Calculated properties

GGA-PBE gives the (11-20) facet of GaAlAsSb (space group P3m1, no. 156) (d_slab = 4.2 Å) an electron affinity (EA) of 3.72 eV. r²SCAN predicts that the (100) facet of Ti₂SiGe₃ (space group C2, no. 5) (d_slab = 8.6 Å) (remark: doubtful: it includes the strain energy of another functional's geometry) has a γ_surf of 1.50 J/m^2. In the lab, SnS2 (P-3m1) shows an electron affinity of 4.16 eV (single crystal, 300 K, slight surface contamination, possible band bending, XPS and IPES). PBE+D3 predicts that a sheet of 4H-SnS2 (space group P63mc) (1 layer) has an electron affinity (EA) of 5.59 eV. GGA-PBE predicts that the neutral point defect Co_{Be} in B2 BeCo (cobalt-rich, 32 atoms/cell) has a defect formation energy of 0.65 eV. DFT-LDA predicts that the neutral point defect V_{Al} (site 2 of 2) in InGaAl₂O₆ (indium gallium aluminum oxide) (space group Cm, no. 8) (relative to the pure elements, supercell of 30 atoms) has a defect formation energy of 11.93 eV. PBE+D3(BJ) gives ScInNb₂S₄Se₄ (space group Cm, no. 8) an electronic density of states near the Fermi level (within about 0.4 eV) of 0.255 states/eV per atom and a mixing enthalpy with respect to Pm InNbS₂Se₂ and Pm ScNbS₂Se₂ of 7.457 meV atom⁻¹. In the lab, Al2O3 (phase not stated) shows a mean surface energy of 0.905 J/m² (polycrystal). MACE-MPA-0 (machine-learned potential) predicts that the (11-20) surface of Al2O3 (space group R-3) (9.6 Å film) has a γ_surf of 1.59 J/m^2. PET-OMat-S (machine-learned potential) gives the (110) facet of chromium disulfide (space group I-42d, no. 122) (d_slab = 5.4 Å) a γ_surf of -0.07 J/m^2. GGA-PBEsol gives the (0001) facet of hexagonal tantalum disilicide (d_slab = 4.4 Å) a γ_surf of 2.41 J/m^2. When MnP (Pnma) is measured, the volume is 12.34 Å³/atom (diffraction). PET-OMat-S (machine-learned potential) gives manganese phosphide (space group Pnma, no. 62) a volume per atom of 12.1 Å³ per atom. PET-OMAD-S (machine-learned potential) predicts that Zn₆SSe₅ (space group Cm, no. 8) has an isotropic shear modulus μ (Hill approximation) of 28.95 GPa, a Hill-averaged Young's modulus of 75.44 GPa, a ν (Hill average) of 0.303, a vL (polycrystal) of 4.439 km s⁻¹, a polycrystalline transverse sound velocity of 2.360 km s⁻¹ and an elastic Debye temperature θD of 281.0 K. In the lab, bulk Ge2SSe (alloy, Pnma) shows a smallest direct gap of 1.38 eV (polarised absorption and photoreflectance). DFT-LDA gives an isolated sheet of Ge₂SSe (space group P2₁/m, no. 11) (number of layers: 2) a calculated Eg (direct) of 1.112 eV.